{"compound": "Hf2TiO", "space_group": "Cc", "method": "MACE-MPA-0 (machine-learned potential)", "lowest optical phonon at the zone centre (negative if imaginary) [cm⁻¹]": 62.52}
{"compound": "Na2H11PO8", "space_group": "Pmn21", "method": "rVV10", "lowest optical phonon at the zone centre (negative if imaginary) [cm⁻¹]": 55.21}
{"compound": "CaSb2RuO6", "space_group": "R3", "system": "-3% uniaxial strain along [0001]", "method": "SevenNet-0 (machine-learned potential)", "volume [Å³/atom]": 14.2}
{"compound": "alpha′-Ag3In", "space_group": "Pm-3m", "system": "+3.6% uniaxial strain along [111]", "method": "LDA", "volume [Å³/atom]": 17.5, "measured": "unstrained Ag3In (Pm-3m): volume 17.79 Å³/atom (diffraction)"}
{"compound": "monoclinic ordered Ge₂.₅Si₁.₅C₃", "space_group": "Cm, monoclinic", "system": "(001) plane strained biaxially by -2%", "method": "PET-OMat-S (machine-learned potential)", "volume [Å³/atom]": 12.7}
{"compound": "trigonal BaF₆NaV", "space_group": "P312, trigonal", "method": "LDA", "bulk modulus [GPa]": 63}
{"compound": "trigonal Mo₂N", "space_group": "P3̄1m, trigonal", "method": "MACE-MPA-0 (machine-learned potential)", "volume [Å³/atom]": 12.4, "measured": "Mo2N (I41/amd): volume 11.76 Å³/atom (diffraction)"}
{"compound": "orthorhombic GaH₅Sn", "space_group": "Immm, orthorhombic", "method": "r2SCAN", "density [g/cm³]": 3.875, "mean distance to the nearest neighbour [Å]": 1.811, "lattice constant a [Å]": 3.579, "lattice constant b [Å]": 6.184, "lattice constant c [Å]": 7.492, "mean distance from the H site to its first shell of neighbours [Å]": 1.787}
{"compound": "orthorhombic Se₄Sn₃", "space_group": "Pbam, orthorhombic", "method": "MACE-MPA-0 (machine-learned potential)", "remark": "doubtful: it relaxed to a cell whose proportions differ from the given one's by over 8%", "lowest optical phonon at the zone centre (negative if imaginary) [cm⁻¹]": 21.59}
{"compound": "tetragonal Al₅PdY", "space_group": "P4/mmm, tetragonal", "system": "uniaxial strain ε = -1% along [100]", "method": "rVV10", "volume [Å³/atom]": 18.5}
{"compound": "tetragonal SeZn", "space_group": "P4₂/mnm, tetragonal", "method": "MACE-MPA-0 (machine-learned potential)", "volume [Å³/atom]": 25.0, "measured": "SeZn (F-43m): volume 22.55 Å³/atom (diffraction)"}
{"compound": "PbNiO3", "space_group": "Pm-3m", "method": "PBEsol", "remark": "without LO-TO splitting", "highest zone-center phonon frequency [cm-1]": 554}
{"compound": "rhombohedral CaO₆Sb₂V", "space_group": "R3, rhombohedral", "method": "PBE+U", "volume [Å³/atom]": 15.3}
{"compound": "TiRu2Ni", "space_group": "P4/mmm", "system": "on the lattice of WRu2Ni", "method": "r2SCAN", "net magnetic moment [μB/atom]": 0.00}
{"compound": "tetragonal CrO₆W", "space_group": "P4/nmm, tetragonal", "system": "under 15 GPa", "method": "revTPSS", "density of states within about 0.4 eV of the Fermi level [states/eV per atom]": 0.139}
{"compound": "MoFe4Au", "space_group": "F-43m", "system": "-1% biaxial strain in the (001) plane", "method": "TM", "remark": "doubtful", "net magnetic moment [μB/atom]": 1.07}
{"compound": "tetragonal Pt₆SnTi", "space_group": "P4/mmm, tetragonal", "method": "r2SCAN", "volume [Å³/atom]": 15.7}
{"compound": "CuPtNi2Al2", "space_group": "Amm2", "method": "PET-OMat-S (machine-learned potential)", "shear modulus (Hill average) [GPa]": 65.61, "Young's modulus (Hill average) [GPa]": 173.4, "Poisson's ratio (Hill average)": 0.322, "longitudinal speed of sound in a polycrystal [km/s]": 5.176, "transverse speed of sound in a polycrystal [km/s]": 2.655, "elastic Debye temperature [K]": 378.6}
{"compound": "cubic Ru", "space_group": "Im3̄m, cubic", "method": "HSE06", "volume [Å³/atom]": 13.7, "measured": "Ru (P63/mmc): volume 13.57 Å³/atom (diffraction)"}
{"compound": "TaVSSe3", "space_group": "P3m1", "method": "TM", "net magnetic moment [μB/atom]": 0.14}
{"compound": "Ag2ZnSiO4", "space_group": "I-4", "method": "SCAN", "mean electron effective mass [m_e]": 0.32}
{"compound": "tetragonal Mn₄Mo₅Nb", "space_group": "P4/mmm, tetragonal", "method": "PET-OMat-S (machine-learned potential)", "lowest optical phonon at the zone centre (negative if imaginary) [cm⁻¹]": 56.73}
{"compound": "FeSnPb2O6", "space_group": "R-3", "system": "R-3 order with 100% unlike pairs", "method": "r2SCAN", "net magnetic moment [μB/atom]": 0.40}
{"compound": "hexagonal ordered GaTe₀.₅Se₀.₅", "space_group": "P6̄m2, hexagonal", "method": "r²SCAN+D3(BJ)", "lattice constant a [Å]": 3.921, "lattice constant c [Å]": 16.49, "density [g/cm³]": 5.233, "mean distance to the nearest neighbour [Å]": 2.495}